Computed values

Calculations on Fe2NbSb (space group P-4m2, tetragonal) with r2SCAN+rVV10 (remark: the magnetic order is undecided) yield a largest atomic magnetic moment of 2.86 μ_B, a net magnetization of 0.49 T, an absolute DOS spin polarization at E_F of 11 % and a lowest energy among non-FM spin configurations, referenced to FM of 0.0 meV per magnetic atom.

With hybrid DFT (HSE06), we obtain for NaAlGe2P4 (space group I-4, tetragonal) a calculated band gap of 1.57 eV.

Calculations on Nb4CrC4 (space group I4/m, tetragonal) with DFT (PBEsol) yield a magnetic moment of 0.00 μB/atom.

Calculations on Sr3GeBr2 (space group Immm, orthorhombic) with r2SCAN+rVV10 yield an incompressibility of 28 GPa.

With r2SCAN+rVV10, we obtain for Au2WTe4 (space group I-42m, tetragonal) a crystallographic density D_x of 8.57 g/cm3 and a cohesive energy (E_coh) of 3.70 eV/atom.

With hybrid DFT (HSE06), we obtain for BaGe2 (space group P4332) an atomic volume of 27.9 Å³/atom. Measurements on BaGe2 (I41/amd) find a volume of 27.76 Å³/atom (diffraction).

Calculations on Y2Cr3S12 (space group P-1) with DFT (r2SCAN) yield a formation energy from the elements of -1.03 eV/atom.

Calculations on the (101) surface of YCrS3 (space group Pnma) with r2SCAN+rVV10 yield an E_surf of 1.06 J/m².